{"compound": "calcium titanium oxide", "space_group": "P4mm", "system": "lattice parameters set to SrTiO3 values", "method": "r2SCAN+D3(BJ)-ATM", "lowest zone-centre optic mode frequency (negative when imaginary) [cm⁻¹]": 48.02, "average electronic part of the relative permittivity": 5.171, "orientationally averaged refractive index in the long-wavelength limit": 2.274, "birefringence n_∥ − n_⊥ relative to the optic axis": -0.067, "experiment": "unstrained CaTiO3 (Pnma): electronic permittivity 5.7 (single crystal, infrared reflectivity fit); unstrained CaTiO3 (perovskite, Pnma): refractive index 2.34 (at 589 nm), size of the birefringence 0.017 (at 589 nm)"}
{"compound": "YSc4N5", "space_group": "R-3m", "system": "-1.5% (0001) biaxial strain", "method": "DFT-PBEsol", "average volume per atom [Å³ per atom]": 11.5}
{"compound": "B2 NiMn", "system": "+1.5% shear deformation between [001] and [110]", "method": "DFT-PBEsol", "magnetic moment per atom [Bohr magnetons per atom]": 2.16}
{"compound": "CrVO3", "space_group": "R-3", "method": "RPBE", "theoretical band-gap energy [eV]": 0.00}
{"compound": "CaSrO4", "space_group": "I422", "system": "+1.5% uniaxial strain along [001]", "method": "CHGNet 0.3.0 (machine-learned potential)", "energy relative to the unstrained structure [meV/atom]": 1.478, "applied uniaxial stress (σ > 0 for tension) [GPa]": 2.456}
{"compound": "Ti3Cr2N5", "space_group": "C2/m", "method": "DFT-r2SCAN", "near-Fermi-level density of states (DOS, window half-width ≈ 0.2 eV) [states/eV per atom]": 0.327, "spin polarisation of the electronic states near the Fermi level [%]": -13.52, "maximum spin magnetic moment on a single atom [Bohr magnetons]": 2.508}
{"compound": "PZT 50/50", "space_group": "Pmm2", "system": "+4.5% (001) biaxial strain", "method": "DFT (LDA)", "remark": "doubtful: the cells may differ in a second way, such as a distortion that only some of them made, so their differences needn't come from the stated change", "CBM effective mass [m₀]": 0.48}
{"compound": "CSi2O6", "space_group": "C222", "method": "DFT-PBEsol", "average volume per atom [Å³ per atom]": 11.6}